- monoclinic indium tin antimonide (InSn$_2$Sb$_3$) (Cm): HSE06 calculated energy gap 0.00 eV
- tetragonal Ti$_7$Bi intermetallic (I4/mmm), biaxially strained by +1.5% in the (110) plane: r2SCAN lattice strain Δd/d$_0$ of the (110) planes -0.733 %
- ZrTeHI (R3m): PET-OMat-S+D3(BJ) (machine-learned potential) C$_{44}$ 15.38 GPa, ν$_H$ 0.241
- Li2Ta2SeTe3 (P3m1), at 4 GPa: PBEsol atomic volume 19.7 Å³ per atom
- hexagonal scandium ruthenium selenide (Sc$_6$RuSe$_2$) (P$\bar{6}$2m), under an applied pressure of 3 GPa: v2-sregTM density of electronic states g(E) within roughly 0.2 eV on either side of the Fermi level 0.958 states/eV per atom
- orthorhombic N$_6$Sb$_4$Se (Pnnm), under an applied pressure of 2 GPa: r2SCAN atomic volume 15.3 Å³ per atom
- rhombohedral GST124 (R3m): r2SCAN+rVV10 atomic volume 31.6 Å³ per atom
- CuMoO4-III (P-1), -2% biaxial strain in the (001) plane: PBEsol (remark: doubtful) atomic volume 10.7 Å³ per atom; vs experiment: unstrained CuMoO4 (P-1): volume 11.13 Å³/atom (diffraction)
- CmO2 (Fm-3m), -0.5% biaxial strain in the (111) plane: EV93 largest single-site spin moment (m$_{max}$) 6.291 Bohr magnetons
- rhombohedral chromium vanadium fluoride (CrVF$_6$) (R$\bar{3}$): HSE06 calculated energy gap 3.69 eV
- SrAu2GeO4 (I222), -1% uniaxial strain along [010]: HSE06 atomic volume 16.9 Å³ per atom
- tetragonal Zr$_5$In$_2$Sn intermetallic (I4/mmm): r2SCAN density 7.529 g/cm3, average nearest-neighbor distance ⟨d$_{NN}$⟩ 3.149 angstrom, lattice parameter a 4.456 angstrom, unit-cell edge length c 17.87 angstrom, ⟨d$_{NN}$⟩ (Zr site, 12-fold coordination) 3.154 angstrom
- cubic WMo$_7$ intermetallic (Fm$\bar{3}$m): MACE-MPA-0 (machine-learned potential) (remark: without LO-TO splitting) highest optical phonon frequency at Γ 207 cm-1
- monoclinic Ta$_2$Au intermetallic (C2/m), at the lattice parameters of V$_2$Au: r2SCAN density of electronic states g(E) within roughly 0.2 eV on either side of the Fermi level 0.687 states/eV per atom, Hill-averaged shear modulus G$_H$ 69.35 GPa, Hill-averaged Young's modulus 196.9 GPa, ν$_H$ 0.420, speed of sound (longitudinal, polycrystalline) 4.867 km s⁻¹, isotropic aggregate V$_S$ 1.810 km s⁻¹
- rhombohedral titanium hafnium vanadium nitride (Ti$_2$HfVN$_4$) (R3m), biaxially strained by -3% in the (0001) plane: r2SCAN atomic volume 9.5 Å³ per atom
- monoclinic Au$_2$GeHgS$_2$Te$_2$ (C2): vdW-DF3-opt2 (remark: doubtful: it includes the strain energy of another functional's geometry) E$_{form}$ -0.07 eV per atom
- monoclinic niobium diphosphide (C2/m), biaxially strained by +1% in the (001) plane: optB88-vdW atomic volume 16.6 Å³ per atom
- SiSe2 (P-3m1), -3% uniaxial strain along [11-20]: MACE-MPA-0+D3(BJ) (machine-learned potential) E$_{strain}$ 8.057 meV/atom, longitudinal stress in uniaxial tension (+) or compression (−) -4.216 GPa
- rhombohedral strontium palladium bromide (SrPdBr$_6$) (R$\bar{3}$): PBEsol hole eff. mass (directional harmonic avg.) 3.467 mₑ, Hill-averaged shear modulus G$_H$ 7.88 GPa, Hill-averaged Young's modulus 21.54 GPa, C$_{11}$ 38.90 GPa, C$_{12}$ 20.09 GPa
- tetragonal Au$_2$BaF$_2$S$_2$Sr (P4mm): r2SCAN m$_e$* 0.38 mₑ
- orthorhombic Ti$_5$Pt intermetallic (Cmmm): PET-MAD-S 1.6 (machine-learned potential) lowest zone-center optical phonon frequency (negative if imaginary) 86.12 cm-1
- MnCu3Te2Se2 (Cmm2): LDA (remark: doubtful: it includes the strain energy of another functional's geometry) E$_{form}$ -0.15 eV per atom
- tetragonal AlMn$_5$Si$_2$ (I4/mmm): rVV10 lowest zone-center optical phonon frequency (negative if imaginary) 175.7 cm-1
- monoclinic Ge$_2$Si$_3$Ti$_5$ (P2/m): PBEsol atomic volume 14.6 Å³ per atom
- tetragonal Nb$_2$CrRh intermetallic (P4/mmm): PET-OMat-S (machine-learned potential) K$_0$ 206 GPa
- monoclinic C$_2$H$_4$Sb$_4$ (P2$_1$/c), biaxially strained by +2% in the (010) plane: rVV10 atomic volume 18.9 Å³ per atom
- orthorhombic Co$_3$Mo$_3$Pt$_2$ intermetallic (Pmm2): MACE-MPA-0 (machine-learned potential) Hill-averaged shear modulus G$_H$ 88.62 GPa, Hill-averaged Young's modulus 238.0 GPa, ν$_H$ 0.343, speed of sound (longitudinal, polycrystalline) 5.361 km s⁻¹, isotropic aggregate V$_S$ 2.623 km s⁻¹, Debye characteristic temperature from elastic data 365.9 K
- tetragonal lead cadmium selenide (Pb$_3$CdSe$_4$) (P4/mmm), -3% [110] uniaxial strain: PET-MAD-S 1.6 (machine-learned potential) atomic volume 27.5 Å³ per atom
- Ti4N2O5 (I4cm): r2SCAN (remark: without LO-TO splitting) highest optical phonon frequency at Γ 782 cm-1
- MnTe (F-43m): r2SCAN largest single-site spin moment (m$_{max}$) 4.517 Bohr magnetons, element-resolved orbital moment for the most magnetic element 0.012 Bohr magnetons; vs experiment: MnTe (NiAs type, P63/mmc): ordered moment 5 μB (for Mn)
- orthorhombic SbSe (Imm2): r2SCAN+D3(BJ) density of electronic states g(E) within roughly 0.2 eV on either side of the Fermi level 0.043 states/eV per atom
- monoclinic Cd$_4$HgS$_4$Te (Cm), (001) biaxial strain, ε$_∥$ = +1.6%, ε$_⊥$ = 0: LDA calculated energy gap 0.00 eV